First-principles data

Ag$_2$HgSiSeTe$_3$ in Cm by TASK → hole effective mass (harmonic mean over directions) 0.230 mₑ
intermetallic MgMn$_2$Rh$_3$ in P4/mmm by LAK → reflectance at 589 nm 54.33 %, index of refraction n for 589 nm light 2.581, k (589 nm) 3.127, index of refraction n for 193 nm light 0.930, k (193 nm) 2.110
tin hafnium bromide SnHfBr$_6$ in C2/m by vdW-DF → G$_H$ 7.38 GPa, modulus of elasticity (Hill average) 18.88 GPa, isotropic Poisson ratio (VRH) 0.279
intermetallic NbWCr$_2$ in Fm$\bar{3}$m by PBEsol → heat of formation 0.01 eV atom⁻¹
scandium gallium nitride Sc$_3$Ga$_2$N$_5$ in I$\bar{4}$m2 by r2SCAN → heat of formation -1.34 eV atom⁻¹
β-InSe in P63/mmc, at 1 GPa by GW (G₀W₀@r2SCAN) → calculated E$_{gap}$ 1.44 eV; vs experiment: InSe (P63/mmc) at ambient pressure: band gap 1.34 eV (single crystal, 17 K, optical absorption edge)
COTe in R3m by rVV10 → minimum optical phonon frequency ω$_{min}$ at the Γ point (imaginary modes negative) 82.12 cm-1
Mg2Pt4B in Cmmm by r2SCAN → distance from platinum to the furthest atom in its first coordination sphere 2.105 angstrom